Calculated properties

Compound & Space group & System & Theory & Result & lab value \\
\hline
germanium diphosphide (GeP2) & Pa-3 & - & DFT-r2SCAN & lattice parameter a 5.968 Å; density ρ 4.206 g/cc; mean NN distance 2.257 Å; min. Ge–1NN distance 2.524 Å; maximum first-shell bond length around germanium 2.524 Å & - \\
InGa6P7 & Imm2 & - & DFT-r2SCAN & lattice parameter a 3.895 Å; length of lattice vector b 27.32 Å; c-axis lattice parameter 5.517 Å; density ρ 4.242 g/cc; mean NN distance 2.371 Å & - \\
ZrTa5 & P2/m & - & DFT-PBEsol & lattice parameter a 4.707 Å; length of lattice vector b 3.301 Å; c-axis lattice parameter 7.444 Å; density ρ 15.07 g/cc; mean NN distance 2.826 Å; average distance from Zr to its 8 nearest neighbors 2.916 Å & - \\
Ga3Al2P3Sb2 & Imm2 & - & DFT-HSE06 & lattice parameter a 4.054 Å; length of lattice vector b 20.36 Å; c-axis lattice parameter 5.702 Å; density ρ 4.232 g/cc; mean NN distance 2.420 Å; average distance from Ga to its 4 nearest neighbors 2.502 Å & - \\
Ga3AlN4 & I-42m & +2.4% biaxial strain in the (001) plane & DFT-r2SCAN & lattice parameter a 4.579 Å; c-axis lattice parameter 8.698 Å; density ρ 5.321 g/cc; mean NN distance 1.926 Å; min. N–1NN distance 1.901 Å; maximum first-shell bond length around nitrogen 1.971 Å & - \\
Sc4AlN5 & Immm & - & DFT-PBEsol & lattice parameter a 3.103 Å; length of lattice vector b 4.439 Å; c-axis lattice parameter 15.50 Å; density ρ 4.306 g/cc; mean NN distance 2.169 Å & - \\
CsH2I & Pmmn & +0.8% biaxial strain in the (001) plane & DFT-r2SCAN & lattice parameter a 5.544 Å; length of lattice vector b 5.738 Å; c-axis lattice parameter 8.047 Å; density ρ 3.397 g/cc; mean NN distance 1.978 Å; min. Cs–1NN distance 3.296 Å & - \\
CaBiS2Br & C2/m & +1% biaxial strain in the (010) plane & DFT-r2SCAN & lattice parameter a 13.56 Å; length of lattice vector b 4.043 Å; c-axis lattice parameter 10.23 Å; density ρ 4.656 g/cc; mean NN distance 2.718 Å; min. Br–1NN distance 2.867 Å & - \\
Zr2Ti2GeSi & P4mm & +1% biaxial strain in the (001) plane & DFT-r2SCAN & lattice parameter a 3.851 Å; c-axis lattice parameter 7.338 Å; density ρ 5.783 g/cc; mean NN distance 2.731 Å; min. Ti–1NN distance 2.679 Å; maximum first-shell bond length around titanium 2.724 Å & - \\
Sr4SiGeO8 & F222 & - & DFT-HSE06 & lattice parameter a 6.502 Å; length of lattice vector b 10.36 Å; c-axis lattice parameter 12.98 Å; density ρ 4.402 g/cc; mean NN distance 1.924 Å; average distance from Sr to its 6 nearest neighbors 2.537 Å & - \\
PNO2F6 & Cmmm & at 1.5 GPa & HSE06+D3 & lattice parameter a 6.428 Å; c-axis lattice parameter 5.220 Å; density ρ 2.797 g/cc; mean NN distance 1.462 Å; min. P–1NN distance 1.600 Å; maximum first-shell bond length around phosphorus 1.615 Å & - \\
monoclinic Cu2GeS3 & Cc & +1% biaxial strain in the (010) plane & DFT-r2SCAN & lattice parameter a 6.487 Å; length of lattice vector b 11.13 Å; c-axis lattice parameter 6.508 Å; density ρ 4.424 g/cc; mean NN distance 2.255 Å; min. S–1NN distance 2.215 Å & Cu2GeS3 (Cc): a = 6.449, b = 11.319, c = 6.428 Å (on the paper's own axes); unstrained Cu2GeS3 (Cc): density = 4.36 g/cm³ \\